Computed values

Formula & Symmetry & System & lab value & Method & Remark & Result \\
\hline
zincochromite (Cr$_{2}$ZnO$_{4}$) & - & structure from r2SCAN with a Hubbard U correction & - & mTASK & - & calculated band gap 3.04 eV \\
orthorhombic Li$_{2}$GeO$_{3}$ & Cmc2$_{1}$, No. 36 & - & - & BLYP & without LO-TO splitting & highest zone-center phonon frequency 745 cm⁻¹ \\
corundum-type Ta$_{2}$Mg$_{4}$O$_{9}$ & P$\bar{3}$c1, No. 165 & - & - & HSE06 & - & calculated band gap 6.02 eV \\
rock-salt LaTe & Fm$\bar{3}$m, No. 225 & - & - & r2SCAN & - & elastic constant C33 145 GPa; elastic constant C44 9.6 GPa; elastic constant C66 9.6 GPa \\
diamond cubic Si & Fd$\bar{3}$m, No. 227 & - & volume = 20.02 Å³/atom (diffraction) & OFR2 & - & volume 20.0 Å³ per atom \\
zinc-blende MnS & - & - & MnS (rock salt, Fm-3m): highest zone-centre phonon = 185 cm⁻¹ (infrared reflectance) & SCAN & without LO-TO splitting & highest zone-center phonon frequency 289 cm⁻¹ \\
NaCl-type CaSe & - & - & bulk modulus = 51 GPa (equation of state) & OFR2 & - & bulk modulus 54 GPa \\
B20 AlPt & P2$_{1}$3, No. 198 & - & - & r2SCAN & - & volume 14.5 Å³ per atom \\
Pt2Al3 & P-3m1 & - & - & revPBE+D3 & - & volume 15.5 Å³ per atom \\
monoclinic GeP & - & - & volume = 20.75 Å³/atom (90 K, diffraction) & vdW-DF-cx & - & volume 20.0 Å³ per atom \\
L12 Rh$_{3}$Ta & Pm$\bar{3}$m, No. 221 & - & - & optB86b-vdW & - & net magnetic moment 0.00 μB per atom \\
perovskite NiKF$_{3}$ & - & - & shear modulus = 45.6 GPa (perovskite, 298 K, Hill average of measured single-crystal constants, ultrasonic pulse), Poisson's ratio = 0.273 (perovskite, 298 K, Hill average of measured single-crystal constants, ultrasonic pulse) & PBE+U & - & isotropic shear modulus 38.3 GPa; isotropic Young's modulus 97.4 GPa; isotropic Poisson's ratio 0.271; elastic constant C11 132 GPa; elastic constant C12 40.3 GPa; elastic constant C13 40.3 GPa \\
thenardite (Na$_{2}$SO$_{4}$) & Fddd, No. 70 & - & a = 5.868, b = 9.829, c = 12.302 Å (diffraction, on the paper's own axes) & B3LYP & - & lattice constant a 5.900 Å; lattice constant b 9.933 Å; lattice constant c 12.359 Å \\
cubic TbN & Fm$\bar{3}$m, No. 225 & - & bulk modulus = 176 GPa (high-pressure X-ray powder diffraction to 43 GPa) & BLYP & - & bulk modulus 149 GPa \\
cubic Laves phase Ir$_{2}$Lu & - & - & - & PET-OMATPES (a learned potential that was trained on r²SCAN), at its own relaxed structure and not DFT's & - & formation energy -0.91 eV per atom \\
D019 Al$_{3}$Y & - & - & a = 6.276, c = 4.582 Å (Ni3Sn type, single crystal, X-ray diffraction) & r2SCAN & - & lattice constant a 6.311 Å; lattice constant c 4.541 Å \\